Calculated properties

SO3 [P21/c], shear strain of +6.75% between the [001] and [010] directions / mBEEF / mean electron mass 0.83 electron masses
NiS2 [Pnnm] / PBEsol / bulk modulus 125 GPa [expt.: NiS2 (vaesite, Pa-3): bulk modulus 109 GPa (isothermal, linear P-V fit to 4 GPa, static compression)]
Cs2O8IBr [I-4m2] / r2SCAN / lattice constant a 5.867 Å / density 3.932 g/cm³
Ga2AlBP3Sb [P3m1], biaxially strained by +1.5% in the (0001) plane, cell otherwise fixed / r2SCAN / density of states within about 0.2 eV of the Fermi level 0.105 states/eV per atom / energy relative to the unstrained cell 4.705 meV/atom / mean in-plane stress, positive in tension 2.566 GPa
Rb2Al2Se3S [P1], at 1 GPa / PBEsol / volume 28.5 Å³ per atom
Pt2Ti3Al5 [P4/mmm] / MACE-MPA-0 (machine-learned potential) / energy of formation -0.64 eV per atom
Cu2AlGaO4 [R-3m] / GAM / shear modulus (Hill average) 62.73 GPa / Young's modulus (Hill average) 164.3 GPa / elastic constant C11 237.0 GPa / elastic constant C12 75.26 GPa / elastic constant C13 69.36 GPa
UNi2Si2 [P4/nmm] / PBEsol+SOC / density of states within about 0.2 eV of the Fermi level 1.598 states/eV per atom / largest spin moment on one atom 1.094 μB / largest orbital moment on one atom, in size 1.767 μB
MgScRhPt [F-43m] / PBEsol (remark: without LO-TO splitting) / top optical phonon 303 cm⁻¹
μ-Mo6Co7, +2.4% uniaxial deformation along [0001] / r2SCAN / net moment 0.92 μB per atom
μ-Nb7Ni6 / PET-OMAD-S (machine-learned potential) / volume 14.1 Å³ per atom
V6MnCo [Cmmm], Cmmm order / SOGGA (remark: doubtful: it includes the strain energy of another functional's geometry) / energy of formation -0.16 eV per atom
Ag2ZnGeS2Se2 [Fmm2] / MACE-MPA-0+D3(BJ) (machine-learned potential) / bulk modulus 57 GPa
Pd [Fm-3m], biaxially strained by +1.5% in the (111) plane, cell otherwise fixed / vdW-DF3-opt1 / density of states within about 0.2 eV of the Fermi level 2.364 states/eV per atom / mean Fermi velocity 2.762 10⁵ m/s
TiPdSi2 [Pmmm] / r2SCAN / density of states within about 0.2 eV of the Fermi level 0.454 states/eV per atom / mean Fermi velocity 4.703 10⁵ m/s
Hf3Sc3Rh4In6 [Amm2] / r2SCAN / lattice constant a 6.586 Å / lattice constant b 12.86 Å / lattice constant c 7.423 Å / density 9.354 g/cm³ / mean distance to the nearest neighbour 2.814 Å
SrAg5 [F-43m] / MS-PBEl / volume 21.0 Å³ per atom [expt.: SrAg5 (P6/mmm): volume 21.29 Å³/atom (diffraction)]
KIBr2 [P63/mmc] / HSE06 / calculated smallest direct gap 2.881 eV
In3AsSb2 [P-3m1], P3m1 order with 17% unlike pairs / LDA (remark: doubtful: it includes the strain energy of another functional's geometry) / energy of formation -0.01 eV per atom
Nb4Al3 [P6/mmm] / LDA / density of states within about 0.2 eV of the Fermi level 0.949 states/eV per atom
Li2CdSiSe3Te [Cm] / LMBJ / hole mass (harmonic mean over directions) 1.191 m_e
CTe2 [P-3m1] / SCAN+rVV10 / density of states within about 0.2 eV of the Fermi level 0.568 states/eV per atom / mean Fermi velocity 7.354 10⁵ m/s / energy relative to the Pa-3 structure 119.3 meV/atom
thortveitite-type Mn2P2O7 / HSE06 / net moment 0.91 μB per atom
Sc4PtZnAlGa [R3m] / r2SCAN / volume 18.7 Å³ per atom
Ca2ZrPbO6 [P21/c] / SevenNet-0 (machine-learned potential) / volume 13.7 Å³ per atom
Cu2CdGeSe4 [I-4], lattice fixed to that of Cu2ZnGeSe4 / B3PW91 / calculated smallest direct gap 1.436 eV [expt.: unstrained Cu2CdGeSe4 (tetragonal stannite, I-42m): band gap 1.2 eV (single crystal, 300 K, optical absorption)]
GeSeTe [P1] / r2SCAN+rVV10 (remark: doubtful) / hole mass (harmonic mean over directions) 0.601 m_e
WMoIr2Co4 [Amm2] / AM05 (remark: doubtful: it includes the strain energy of another functional's geometry) / energy of formation -0.17 eV per atom
Ga5P2AsSb2 [I-4m2] / mTASK / mean electron mass 0.10 electron masses
PtI3 [P321] / r2SCAN / volume 34.9 Å³ per atom
CuIn2AsSe2 [I-4m2] / PBEsol0 / calculated band gap 1.09 eV
BaIrIn2 [Cmcm], at 1 GPa / OFR2 / density of states within about 0.2 eV of the Fermi level 0.492 states/eV per atom